Simulation summary

When Mg2AsN3 [Cmc21, #36] is calculated with r2SCAN meta-GGA, the average volume per atom is 12.0 Å^3/atom. We ran r2SCAN meta-GGA on Zr6Cu16Al7 [Fm-3m] and found that its average volume per atom is 14.4 Å^3/atom. We ran DFT (PBEsol) on NbSn2 [Fddd, #70] and found that its average volume per atom is 21.9 Å^3/atom. Experimentally, it has a volume of 22.12 Å³/atom (diffraction). When Mn3FeGe2 [Amm2, #38] is calculated with r2SCAN meta-GGA, the average volume per atom is 13.9 Å^3/atom.